Experiment gives AlSb (F-43m) a = 6.136 Å (zincblende, 298 K) and a density of 4218 kg/m³, or 4.218 g/cm³ (298 K). Within PBEsol, cubic AlSb (F-43m) is found to have a lattice parameter along the a axis of 6.168 Å, a ρ of 4.210 g/cm3, an average nearest-neighbour interatomic distance of 2.671 Å and a minimum Al–neighbor distance d_min of 2.671 Å.
Within PBE, monoclinic CdZn3S3Se (Cm) (biaxially strained by -0.8% in the (001) plane) is found to have a lattice parameter along the a axis of 14.66 Å, a length of lattice vector b of 3.939 Å, a unit cell dimension c of 6.933 Å, a ρ of 4.517 g/cm3, an average nearest-neighbour interatomic distance of 2.387 Å and a minimum first-shell coordination distance d_min of Se of 2.472 Å.
Within PBE, CaGa5 (F-43m) is found to have a lattice parameter along the a axis of 7.917 Å, a ρ of 5.203 g/cm3, an average nearest-neighbour interatomic distance of 2.950 Å, a minimum first-shell coordination distance d_min of Ca of 3.284 Å and a longest center-to-vertex distance in the Ca coordination polyhedron of 3.428 Å.
orthorhombic Ba2Lu2Mn4O11 (Cmmm) was studied in PBE+U, where its lattice parameter along the a axis equals 8.110 Å, its length of lattice vector b equals 15.40 Å and its unit cell dimension c equals 3.813 Å.
Experimentally, PdO (P42/mmc) has a = 3.028, c = 5.348 Å (tetragonal, powder, secondary phase in LaFe0.65Co0.3Pd0.05O3 catalyst, XRD Rietveld refinement) and a density of 8.3 g/cm³ (tetragonal, 298 K). Within PBEsol, tetragonal PdO (P42/mmc) is found to have a lattice parameter along the a axis of 3.035 Å, a unit cell dimension c of 5.337 Å, a ρ of 8.270 g/cm3 and an average nearest-neighbour interatomic distance of 2.021 Å.
rhombohedral MgCdSn2O6 (R3) was studied in PBE, where its lattice parameter along the a axis equals 5.439 Å, its unit cell dimension c equals 14.62 Å, its ρ equals 6.251 g/cm3 and its average nearest-neighbour interatomic distance equals 2.087 Å.
Within r2SCAN, orthorhombic Ti2PtPdSi2 (Pmn21) (uniaxially strained by -1.2% along [001]) is found to have a lattice parameter along the a axis of 3.803 Å, a length of lattice vector b of 6.362 Å, a unit cell dimension c of 7.278 Å, a ρ of 8.551 g/cm3, an average nearest-neighbour interatomic distance of 2.465 Å and a minimum first-shell coordination distance d_min of Ti of 2.625 Å.
Within PBE, hexagonal Zr2Nb2Cr5Mn3 (P63/mmc) is found to have a lattice parameter along the a axis of 4.988 Å and a unit cell dimension c of 15.97 Å.
Within r2SCAN+D3(BJ), InGa3Se4 (Cm) is found to have a lattice parameter along the a axis of 16.46 Å, a length of lattice vector b of 3.815 Å, a unit cell dimension c of 6.622 Å, a ρ of 5.159 g/cm3, an average nearest-neighbour interatomic distance of 2.473 Å and a lattice angle β of the conventional cell of 97.93 degrees.
trigonal Cd2Zn2S3Se (P3m1) (uniaxially strained by +0.5% along [0001]) was studied in PBEsol, where its lattice parameter along the a axis equals 3.986 Å, its unit cell dimension c equals 13.24 Å, its ρ equals 4.839 g/cm3, its average nearest-neighbour interatomic distance equals 2.420 Å, its minimum first-shell coordination distance d_min of Se equals 2.444 Å and its longest center-to-vertex distance in the Se coordination polyhedron equals 2.449 Å.
As measured, NiAl (Pm-3m) has a = 2.887 Å (298 K) and a density of 5.9 g/cm³ (298 K). B2 NiAl (Pm-3m) was studied in PBE, where its lattice parameter along the a axis equals 2.893 Å, its ρ equals 5.875 g/cm3, its average nearest-neighbour interatomic distance equals 2.506 Å, its minimum first-shell coordination distance d_min of Al equals 2.506 Å and its longest center-to-vertex distance in the Al coordination polyhedron equals 2.506 Å.
Within PBE+U, rhombohedral SrFe3O4 (R-3c) is found to have a lattice parameter along the a axis of 8.360 Å and a unit cell dimension c of 10.22 Å.
hexagonal MgZnGeSb2 (P-6m2) (at 0.5 GPa) was studied in r2SCAN, where its lattice parameter along the a axis equals 4.234 Å, its unit cell dimension c equals 16.81 Å, its ρ equals 5.164 g/cm3, its average nearest-neighbour interatomic distance equals 2.650 Å, its minimum first-shell coordination distance d_min of Zn equals 2.477 Å and its longest center-to-vertex distance in the Zn coordination polyhedron equals 2.638 Å.
SnGe4STe4 (R3m) (+0.8% biaxial strain in the (0001) plane) was studied in rev-vdW-DF2, where its lattice parameter along the a axis equals 4.225 Å, its unit cell dimension c equals 52.95 Å, its ρ equals 5.792 g/cm3, its average nearest-neighbour interatomic distance equals 2.841 Å, its minimum first-shell coordination distance d_min of Te equals 2.858 Å and its longest center-to-vertex distance in the Te coordination polyhedron equals 3.211 Å.
orthorhombic Pt3PdZn4 (Pmm2) (biaxially strained by +0.75% in the (001) plane) was studied in PBEsol, where its lattice parameter along the a axis equals 3.849 Å, its length of lattice vector b equals 3.979 Å, its unit cell dimension c equals 7.409 Å, its ρ equals 13.95 g/cm3, its average nearest-neighbour interatomic distance equals 2.612 Å and its minimum first-shell coordination distance d_min of Pd equals 2.595 Å.
tetragonal Sc4Cr6RuGe6 (I4mm) was studied in PBE, where its lattice parameter along the a axis equals 8.193 Å and its unit cell dimension c equals 8.156 Å.
rhombohedral MgSb2TiS6 (R3) was studied in PBEsol, where its lattice parameter along the a axis equals 6.602 Å, its unit cell dimension c equals 17.11 Å, its ρ equals 3.918 g/cm3 and its average nearest-neighbour interatomic distance equals 2.476 Å.
Within PBEsol, MgZnSi2N4 (Pc) (at 5 GPa) is found to have a lattice parameter along the a axis of 4.971 Å, a length of lattice vector b of 5.209 Å, a unit cell dimension c of 8.017 Å, a ρ of 4.110 g/cm3, an average nearest-neighbour interatomic distance of 1.807 Å and a minimum first-shell coordination distance d_min of N of 1.726 Å.
tetragonal ScSbGe2Te2 (P4mm) (biaxially strained by -1% in the (001) plane) was studied in PBEsol, where its lattice parameter along the a axis equals 3.875 Å, its unit cell dimension c equals 9.155 Å, its ρ equals 6.852 g/cm3, its average nearest-neighbour interatomic distance equals 2.892 Å, its minimum first-shell coordination distance d_min of Ge equals 2.740 Å and its longest center-to-vertex distance in the Ge coordination polyhedron equals 2.941 Å.
rhombohedral PbSiAs2 (R3m) (at 3 GPa) was studied in r2SCAN+D3(BJ), where its lattice parameter along the a axis equals 3.798 Å, its unit cell dimension c equals 25.27 Å, its ρ equals 6.080 g/cm3, its average nearest-neighbour interatomic distance equals 2.416 Å, its minimum first-shell coordination distance d_min of As equals 2.278 Å and its longest center-to-vertex distance in the As coordination polyhedron equals 2.415 Å.
Within PBE, trigonal In2B5AlN8 (P3m1) (biaxially strained by -1% in the (0001) plane) is found to have a lattice parameter along the a axis of 2.833 Å, a unit cell dimension c of 19.72 Å, a ρ of 5.122 g/cm3, an average nearest-neighbour interatomic distance of 1.648 Å, a minimum first-shell coordination distance d_min of N of 1.477 Å and a longest center-to-vertex distance in the N coordination polyhedron of 1.828 Å.
In the lab, LuSF (R-3m) shows a = 3.975, c = 24.629 Å (diffraction). In the lab, LuSF (hexagonal β, P63/mmc) shows a density of 6.73 g/cm³ (X-ray density). Within PBEsol, rhombohedral LuSF (R-3m) is found to have a lattice parameter along the a axis of 3.890 Å, a unit cell dimension c of 24.70 Å, a ρ of 6.957 g/cm3 and an average nearest-neighbour interatomic distance of 2.470 Å.
Within PBEsol, HfCoNi2Si4 (Pm) (at 10 GPa) is found to have a lattice parameter along the a axis of 5.013 Å, a length of lattice vector b of 3.565 Å, a unit cell dimension c of 5.555 Å, a ρ of 7.970 g/cm3, an average nearest-neighbour interatomic distance of 2.278 Å and a minimum first-shell coordination distance d_min of Si of 2.157 Å.
Within PBEsol, orthorhombic BaSrZrTiO6 (Pmm2) is found to have a lattice parameter along the a axis of 5.694 Å, a length of lattice vector b of 5.702 Å, a unit cell dimension c of 4.143 Å, a ρ of 5.680 g/cm3 and an average nearest-neighbour interatomic distance of 2.109 Å.
In the lab, Zn3P2 (tetragonal D5_9 type, P42/nmc) at ambient pressure shows a density of 4.55 g/cm³. cubic Zn3P2 (Pn-3m) (at 8 GPa) was studied in PBE, where its lattice parameter along the a axis equals 5.536 Å, its ρ equals 5.052 g/cm3, its average nearest-neighbour interatomic distance equals 2.397 Å, its minimum first-shell coordination distance d_min of P equals 2.397 Å, its longest center-to-vertex distance in the P coordination polyhedron equals 2.397 Å and its volumetric change equals -8.630 %.
Within PBEsol, rhombohedral Sc2In2AlN5 (R3m) (biaxially strained by -0.8% in the (0001) plane) is found to have a lattice parameter along the a axis of 3.138 Å, a unit cell dimension c of 38.82 Å, a ρ of 6.268 g/cm3, an average nearest-neighbour interatomic distance of 2.205 Å, a minimum first-shell coordination distance d_min of Sc of 2.207 Å and a longest center-to-vertex distance in the Sc coordination polyhedron of 2.233 Å.
Within PBE, rhombohedral ordered Cd0.5Zn0.5Se (R-3m) is found to have a lattice parameter along the a axis of 3.919 Å, a unit cell dimension c of 19.37 Å, a ρ of 6.492 g/cm3 and an average nearest-neighbour interatomic distance of 2.743 Å.
Within PBEsol, monoclinic Sc4In4AlGaN10 (Pm) is found to have a lattice parameter along the a axis of 5.520 Å, a length of lattice vector b of 3.186 Å, a unit cell dimension c of 12.94 Å, a ρ of 6.457 g/cm3, an average nearest-neighbour interatomic distance of 2.211 Å and a lattice angle β of the conventional cell of 98.18 degrees.
cubic Na2TlIn (F-43m) was studied in PBE, where its lattice parameter along the a axis equals 7.571 Å, its ρ equals 5.589 g/cm3 and its average nearest-neighbour interatomic distance equals 3.278 Å.
trigonal PtPdTe2Se2 (P3m1) was studied in PBEsol, where its lattice parameter along the a axis equals 3.909 Å, its unit cell dimension c equals 19.62 Å, its ρ equals 9.138 g/cm3, its average nearest-neighbour interatomic distance equals 2.598 Å, its minimum first-shell coordination distance d_min of Pt equals 2.570 Å and its longest center-to-vertex distance in the Pt coordination polyhedron equals 2.651 Å.
trigonal MgZn2S2Se (P3m1) (biaxially strained by -3% in the (0001) plane) was studied in PBE, where its lattice parameter along the a axis equals 3.860 Å, its unit cell dimension c equals 9.937 Å, its ρ equals 3.860 g/cm3, its average nearest-neighbour interatomic distance equals 2.375 Å, its minimum first-shell coordination distance d_min of Mg equals 2.406 Å and its longest center-to-vertex distance in the Mg coordination polyhedron equals 2.467 Å.
Eu2AuAsP (Cmc21) was studied in PBE+U, where its lattice parameter along the a axis equals 4.099 Å, its length of lattice vector b equals 18.17 Å and its unit cell dimension c equals 7.121 Å.